Computed values

Mg3ZnSe4 (P-43m) was studied in evGW@r2SCAN, where its calculated energy band gap equals 4.2 eV.
Within HSE06@PBE, Cd2 Hg1 S4 Zn1 (Pm) (1 + 1 superlattice) is found to have a calculated energy band gap of 1.6 eV.
Within PBE0, MgZnSbN3 (Cm) (2 + 2 superlattice) is found to have a calculated energy band gap of 2.7 eV.
Within WC, Fe1 Ir1 Ti2 (Fm$\bar{3}$m) is found to have a calculated energy band gap of 0.0 eV.
Within HSE06, Ba1 F2 Pb1 Sb2 Zn2 (P4mm) (1 + 1 superlattice) is found to have a calculated energy band gap of 0.7 eV.
Hg2 Se2 Te1 Zn1 (Cmc2$_1$) was studied in GW (G0W0 from r2SCAN), where its calculated energy band gap equals 0.4 eV.
C1 O1 Ti2 (P4/mmm) was studied in LDA, where its calculated energy band gap equals 0.0 eV.
ruthenium ditelluride (Pa$\bar{3}$) was studied in r²SCAN, where its calculated energy band gap equals 0.3 eV. In experiments on it, the band gap is 0.39 eV (single crystal, optical absorption).
Within HSEsol, In2 Ir1 Sn2 (Aea2) (1 + 1 superlattice) is found to have a calculated energy band gap of 0.0 eV.
Mg2 S1 Se3 Zn2 (Fmm2) (3 + 3 superlattice) was studied in HSE06, where its calculated energy band gap equals 3.0 eV.
Within GW (G0W0 from PBEsol), ordered PbSe$_{0.5}$S$_{0.5}$ (R$\bar{3}$m) (1 + 1 superlattice) is found to have a calculated energy band gap of 0.8 eV. When PbSe0.5S0.5 (alloy, Fm-3m) is measured, the band gap is 0.33 eV (300 K).
Within PBEsol, antiperovskite Lu$_3$AlC is found to have a calculated energy band gap of 0.0 eV.